Calculated properties

[PBEsol] HfAg2In in Fm-3m: bulk modulus K = 125 GPa
[PBEsol] lutetium in P63/mmc: basal-plane resistivity due to electron-phonon scattering at 300 K = 52.82 μΩ·cm, ρ_c (phonon-limited, 300 K) = 24.26 μΩ·cm, λ_e-ph = 0.569, mean free path of electrons at 300 K = 2.727 nm; vs measured: resistivity 76.6 μΩ cm (in the basal plane, 295 K, handbook value), resistivity 34.7 μΩ cm (single crystal, along c, 298 K), electron–phonon coupling constant 0.31
[LDA] zinc blende gallium(III) arsenide, uniaxial [110] strain of +1.2%: strain energy = 1.167 meV/atom, uniaxial stress σ (positive in tension) = 1.391 GPa
[PBEsol] AgCuTi2 in P3m1 (remark: without LO-TO splitting): ω_max(Γ) = 282 1/cm
[HSE06@PBE] zinc blende boron phosphide, uniaxial [111] strain of +2%, laterally clamped: theoretical direct band gap = 3.980 eV; vs measured: BP (F-43m): smallest direct gap 4.25 eV (film, photo- and electroreflectance)
[PBEsol] zinc-blende InSb in F-43m (remark: without LO-TO splitting): ω_max(Γ) = 173 1/cm; vs measured: highest zone-centre phonon 184.8 cm⁻¹
[PBEsol] D022 titanium trialuminide, uniaxial [110] strain of +2%: average DOS within approximately ±0.2 eV of the Fermi level = 0.465 states/eV per atom, average Fermi velocity = 4.386 10⁵ m/s, directionally averaged bare plasma frequency = 4.168 eV, direction-averaged ρλ = 14.28 10⁻¹⁶ Ω m², strain energy = 4.893 meV/atom, uniaxial stress σ (positive in tension) = 4.978 GPa
[HSE06@PBE] cubic lithium iodide: theoretical band gap E_g = 5.29 eV; vs measured: band gap 5.9 eV
[LDA] ordered Sc0.5Al0.5N in P4/mmm, uniaxial [110] strain of +3.6%: m_h* (harmonic average over directions) = 0.270 m_0, strain energy = 12.98 meV/atom, uniaxial stress σ (positive in tension) = 11.27 GPa
[PBEsol] antifluorite lithium selenide: m_e* = 0.37 m_0
[PBEsol] GeSi3 in P3m1 (remark: doubtful: the gap is so narrow that the bands may be inverted): m_h* (harmonic average over directions) = 0.203 m_0
[WC] bct indium, pressurized to 0.5 GPa: mean atomic volume = 25.9 A^3/atom; vs measured: In (I4/mmm) at ambient pressure: volume 25.49 Å³/atom (diffraction)
[PBEsol] ordered CdSe0.5S0.5 in P-4m2: mass density = 5.266 g cm⁻³, mean NN distance = 2.561 Å, average distance d_avg from S to the 4 nearest atoms = 2.540 Å, average distance d_avg from Se to the 4 nearest atoms = 2.624 Å
[r²SCAN+rVV10] rock salt sodium fluoride, pressurized to 1.5 GPa: mean atomic volume = 11.5 A^3/atom; vs measured: NaF (Fm-3m) at ambient pressure: volume 12.44 Å³/atom (303 K, diffraction)
[r2SCAN] W3Ta in P42/mmc: bulk modulus K = 285 GPa
[GLLB-SC] 3C-SiC in F-43m: m_e* = 0.30 m_0; vs measured: electron mass 0.31 m_e (zincblende)
[PBEsol] ordered Ta0.5Nb0.5C in P4/mmm: bulk modulus K = 334 GPa
[PBE+D2] L12 scandium trialuminide in Pm-3m, pressurized to 2.5 GPa: softest optical mode frequency at q = 0 (negative if unstable) = 228.6 1/cm
[PBE0] zinc blende cadmium telluride, uniaxial [111] strain of -3%, laterally clamped: theoretical direct band gap = 2.139 eV; vs measured: unstrained CdTe (cubic, F-43m): band gap 1.44 eV (direct)
[revTPSS] titanium(II) sulfide in P-6m2 (remark: doubtful): average DOS within approximately ±0.2 eV of the Fermi level = 0.167 states/eV per atom
[optB88-vdW] NbMo in Pm-3m: polycrystalline Poisson's ratio ν (Hill average) = 0.336, polycrystalline longitudinal elastic wave velocity v_l = 5.917 km/s, transverse elastic wave velocity in the polycrystal = 2.939 km/s, Θ_D (elastic) = 383.6 K; vs measured: Nb0.5Mo0.5 (alloy, bcc, Im-3m): Debye temperature 380 K (calorimetric)
[SevenNet-0 (machine-learned potential)] CuNi2Si in Fm-3m: elastic stiffness coefficient c11 = 169.9 GPa, elastic stiffness coefficient c12 = 177.7 GPa, elastic stiffness coefficient c44 = 60.36 GPa
[GW (G₀W₀@PBE)] BN in F-43m, -1.5% biaxial strain in the (001) plane: theoretical direct band gap = 11.06 eV; vs measured: BN (hexagonal (h-BN), P63/mmc): smallest direct gap 6.45 eV (film, doped, 300 K, photocurrent excitation spectroscopy)
[PBEsol] alpha-bismuth, pressurized to 2 GPa: theoretical band gap E_g = 0.00 eV; vs measured: Bi (R-3m) at ambient pressure: smallest direct gap 0.01 eV (semimetal, gap at L point, approximate)
[PET-MAD-S 1.6 (machine-learned potential)] Ag3Sb in Pmm2: mean atomic volume = 19.8 A^3/atom; vs measured: volume 18.93 Å³/atom (diffraction)
[PBEsol] HfNbB2 in R-3m: softest optical mode frequency at q = 0 (negative if unstable) = 187.1 1/cm, basal-plane resistivity due to electron-phonon scattering at 300 K = 8.049 μΩ·cm, ρ_c (phonon-limited, 300 K) = 8.397 μΩ·cm, λ_e-ph = 0.311, mean free path of electrons at 300 K = 12.87 nm
[PBEsol] zircon lutetium orthovanadate, pressurized to 9 GPa: mean atomic volume = 12.0 A^3/atom; vs measured: LuVO4 (I41/amd) at ambient pressure: volume 12.80 Å³/atom (298 K, diffraction)
[GLLB-SC] zinc blende aluminium phosphide in F-43m, uniaxial [001] strain of +2%, laterally clamped: m_e* = 0.34 m_0
[r2SCAN] SrCd in Pm-3m, +1.12% shear, axes [001] and [110] (remark: doubtful: the differences between the cells may be largely numerical noise or rounding): directionally averaged bare plasma frequency = 5.166 eV, direction-averaged ρλ = 13.82 10⁻¹⁶ Ω m²
[PBEsol] MoSiC2 in P63mc: enthalpy of formation = 0.28 eV/atom
[r2SCAN] AuIn2 in Fm-3m: mean atomic volume = 23.6 A^3/atom; vs measured: volume 22.91 Å³/atom (diffraction)
[PBE] B2 CoAl in Pm-3m: enthalpy of formation = -0.61 eV/atom; vs measured: formation enthalpy -26 kcal/mol (298 K)